DFT results

## Mo2O9W (P-3m1, No. 164)
DFT-PBEsol results
unit-cell edge length a: 5.369 Å
cell parameter along the c axis: 6.574 Å
ρ: 5.259 g cm⁻³
nearest-neighbor distance averaged over all atoms: 1.896 Å

## LaNbO6Sr2 (Pmm2, No. 25), +1.5% isotropic strain within the (001) plane
DFT-PBEsol results
unit-cell edge length a: 4.053 Å
b lattice parameter: 7.949 Å
cell parameter along the c axis: 5.358 Å
ρ: 4.840 g cm⁻³
nearest-neighbor distance averaged over all atoms: 2.092 Å
minimum distance from O to its nearest neighbors: 1.826 Å

## AgInSn2 (C2/m)
DFT-PBE results
unit-cell edge length a: 12.46 Å
b lattice parameter: 3.262 Å
cell parameter along the c axis: 5.529 Å
ρ: 7.498 g cm⁻³
nearest-neighbor distance averaged over all atoms: 3.055 Å
β angle of the conventional unit cell: 114.9 degrees

## CPbSiSn (Pmm2, No. 25), +1% strain applied along the [010] axis
rev-vdW-DF2 results
unit-cell edge length a: 3.131 Å
b lattice parameter: 3.446 Å
cell parameter along the c axis: 8.464 Å
ρ: 6.655 g cm⁻³
nearest-neighbor distance averaged over all atoms: 2.218 Å
minimum distance from Si to its nearest neighbors: 1.836 Å

## BaO6SrTi2 (I4mm, No. 107)
DFT-PBEsol results
unit-cell edge length a: 5.558 Å
cell parameter along the c axis: 7.954 Å
ρ: 5.632 g cm⁻³
nearest-neighbor distance averaged over all atoms: 2.078 Å

## Sb4S3SeTe2, sheet, +1% uniaxial strain along a shortest lattice vector
DFT-PBEsol results
unit-cell edge length a: 4.055 Å
b lattice parameter: 6.923 Å
nearest-neighbor distance averaged over all atoms: 2.766 Å
thickness between the outermost atoms: 6.920 Å
minimum distance from Se to its nearest neighbors: 2.778 Å
maximum first-shell bond length around selenium: 2.802 Å

## BN2Sc (P3m1, No. 156), at 4 GPa
DFT-PBEsol results
unit-cell edge length a: 3.007 Å
cell parameter along the c axis: 4.960 Å
ρ: 3.581 g cm⁻³
nearest-neighbor distance averaged over all atoms: 1.677 Å

## GaS2Se2V (P2/m, No. 10)
PBE+D3(BJ) results
unit-cell edge length a: 5.582 Å
b lattice parameter: 3.281 Å
cell parameter along the c axis: 6.292 Å
ρ: 4.939 g cm⁻³
nearest-neighbor distance averaged over all atoms: 2.417 Å
β angle of the conventional unit cell: 90.33 degrees

## CaIn (Pm-3m, No. 221)
DFT-PBEsol results
unit-cell edge length a: 3.797 Å
ρ: 4.700 g cm⁻³
nearest-neighbor distance averaged over all atoms: 3.288 Å
experiment: a = 3.856 Å (CsCl type)

## tetragonal Ruddlesden–Popper La4Ni3O10
DFT-PBEsol results
unit-cell edge length a: 3.794 Å
cell parameter along the c axis: 27.51 Å
ρ: 7.477 g cm⁻³
nearest-neighbor distance averaged over all atoms: 2.065 Å
minimum distance from La to its nearest neighbors: 2.378 Å
maximum first-shell bond length around lanthanum: 2.745 Å
experiment: a = 3.843, c = 27.942 Å (single crystal, 301.15 K, single-crystal X-ray diffraction); La4Ni3O10 (Fmmm): density = 7.16 g/cm³ (powder, 298 K, from literature cell parameters, X-ray density)

## Ag6Cu6SbSn3 (Pmm2, No. 25), -3% isotropic strain within the (001) plane
DFT-PBEsol results
unit-cell edge length a: 4.376 Å
b lattice parameter: 5.609 Å
cell parameter along the c axis: 10.46 Å
ρ: 9.743 g cm⁻³
nearest-neighbor distance averaged over all atoms: 2.716 Å
minimum distance from Ag to its nearest neighbors: 2.679 Å

## In2O6SiZn (P4/mmm, No. 123)
DFT-PBEsol results
unit-cell edge length a: 3.667 Å
cell parameter along the c axis: 7.593 Å
ρ: 6.814 g cm⁻³
nearest-neighbor distance averaged over all atoms: 1.946 Å